Crystal	Symmetry	System	Functional	Remark	Result	observed
Zr2Sn3Se10	C2/m, #12	+2% (100) biaxial strain	PBE+D3(BJ)	doubtful	density of states within about 0.4 eV of the Fermi level 0.256 states/eV per atom	-
Hf2S2SeTe	P3m1, #156	-	LDA	-	formation energy -1.19 eV per atom	-
Zr2NO	R-3m, #166	-	r²SCAN	doubtful: it includes the strain energy of another functional's geometry	formation energy -2.32 eV per atom	-
FeBr3	R-3	-1.2% biaxial strain in the (0001) plane	rVV10	-	computed smallest direct gap 0.395 eV	-
Pd3Fe	C2/m	-	GGA-PBEsol	-	magnetic moment 1.00 μB per atom	Pd3Fe (Pm-3m): saturation moment per atom 1.147 μB (experimental moment per unit cell)
Ti3AlC2	P63/mmc	-3% biaxial strain in the (0001) plane	PET-OMAD-S (machine-learned potential)	-	volume 11.9 Å³ per atom	-
Na4LuCrO5	Cmcm, #63	-	PBE+U	-	lattice constant a 10.44 Å; lattice constant b 5.585 Å; lattice constant c 10.53 Å	-
Pb2NI	R-3m, #166	-	GGA-PBE	-	lowest optical phonon at the zone centre (negative if imaginary) 33.91 cm⁻¹	-